At the GGA-PBE level, LaRh3Si2 (P6/mmm) shows a net magnetic moment of 0.0 μB/atom.
According to GGA-PBE, Li3In (C2/m) has a density of 3.03 g/cm³, an energy above competing phases of 3 meV/atom, a cohesive energy of 2.04 eV/atom and a states at Fermi level of 0.34 per eV per atom.
According to r2SCAN meta-GGA, RbAuS2 (Pmmm) has a density of 5.09 g/cm³, an energy above competing phases of 10 meV/atom and a cohesive energy of 3.20 eV/atom.
According to r2SCAN meta-GGA, Ta2NiC (P6_3/mmc) has a volume of 13 Å³/atom.
At the r2SCAN meta-GGA level, Be (Pnma) shows a density of 1.87 g/cm³, an energy above competing phases of 56 meV/atom, a cohesive energy of 3.74 eV/atom and a states at Fermi level of 0.08 per eV per atom. Experiment gives Be (30-layer polytype, P63/mmc) a density of 1.85 g/cm³ (polycrystal, grade O-30H, contains minor BeO). Experiment gives Be (P63/mmc) a cohesive energy of 321.3 kJ/mol.
At the r2SCAN meta-GGA level, SrMg2Sb2 (P-3m1) shows a density of 4.15 g/cm³, an energy above competing phases of -119 meV/atom and a cohesive energy of 3.00 eV/atom. Experimentally, it has a density of 4.2 g/cm³ (Al2CaSi2 type, X-ray density).
At the GGA-PBE level, Mn3Sn (P6_3/mmc) shows a formation energy of 0.1 eV/atom.
At the r2SCAN meta-GGA level, BiThTaO6 (Pc) (NSP calculation) shows a density of 9.51 g/cm³ and a cohesive energy of 6.66 eV/atom.
At the r2SCAN+U+rVV10 level, FeMoCl6 (P2) shows a volume of 22 Å³/atom.
According to r2SCAN+U, MnF3 (C2/m) has a density of 3.67 g/cm³ and an energy above competing phases of 83 meV/atom. Experimentally, MnF3 (triclinic, distorted rhombohedral, P-1) has a density of 3.66 g/cm³ (powder, X-ray diffraction).
According to r2SCAN+rVV10, α-MnTe has a largest atomic moment of 4.35 μB, a magnetisation of 0.00 T and a lead of parallel spins over the best other order of -163 meV per magnetic atom. Measurements on it find an ordered moment of 5 μB (NiAs type, for Mn).
At the r2SCAN+U level, LiMn3O2F3 (P-4m2) shows a formation energy of -2.5 eV/atom.
At the HSE06 hybrid DFT level, BaLu2O4 (Cmcm) shows a formation energy of -3.3 eV/atom.
According to r2SCAN+rVV10, RaPdI6 (R-3) has a density of 6.06 g/cm³, an energy above competing phases of 56 meV/atom and a cohesive energy of 2.68 eV/atom.
At the r2SCAN+rVV10 level, NaScTe2 (R-3m) shows a formation energy of -1.4 eV/atom.
According to r2SCAN meta-GGA, Heusler Rh2MnGe (Fm-3m) has a formation energy of -0.6 eV/atom.
According to r2SCAN meta-GGA, ScZrCoSi2 (C2/m) (remark: the magnetic order is undecided) has a net magnetic moment of 0.1 μB/atom.
At the r2SCAN meta-GGA level, TiAg2Au (P4/nmm) shows a net magnetic moment of 0.0 μB/atom.
According to HSE06 hybrid DFT, SrIF (P4/nmm) has a computed band gap of 5.5 eV.
According to r2SCAN+rVV10, Cs4CrSiP4 (P2/m) has a density of 3.70 g/cm³, an energy above competing phases of 82 meV/atom and a cohesive energy of 3.10 eV/atom.
At the r2SCAN+rVV10 level, KGaRu2O6 (C2/m) (remark: the magnetic order is undecided) shows a net magnetic moment of 0.2 μB/atom.
At the HSE06 hybrid DFT level, beta-NbON shows a computed band gap of 2.7 eV. In the lab, NbON (P21/c) shows an optical gap of 2.1 eV (at an unstated temperature, on a film).
According to HSE06 hybrid DFT, NaErS2 (R-3m) (remark: 4f levels left out) has a computed band gap of 3.2 eV.
At the r2SCAN meta-GGA level, Na2TlGa (F-43m) shows a density of 5.80 g/cm³, an energy above competing phases of 56 meV/atom, a cohesive energy of 1.89 eV/atom and a states at Fermi level of 0.16 per eV per atom.